First-principles data

PBEsol run on hcp lanthanum, +0.8% (0001) biaxial strain finished: volume = 35 Å3/atom; vs experiment: unstrained La (Fm-3m): volume = 37.13 Å³/atom (diffraction)
PBE run on HfMoN2 (P-6m2, #187), -3% (0001) biaxial strain finished: length of lattice vector a = 3.530 angstrom, unit-cell edge length c = 4.510 angstrom, density = 10.32 g/cm3, mean nearest-neighbour distance = 2.038 angstrom, minimum first-shell distance around N = 2.038 angstrom, distance from N to its farthest first-shell neighbor = 2.255 angstrom
PBEsol run on Ni2AuIn3 (Cccm) finished: E_form = -0.2 eV per atom
r2SCAN run on δ-GaSe (P63mc), +0.5% uniaxial strain along [11-20] finished: reciprocal of the direction-averaged inverse hole effective mass = 0.305 m_e; vs experiment: GaSe (P63mc): hole mass = 1.17 m_e (film, 3 layers, in the basal plane, room-temperature ARPES)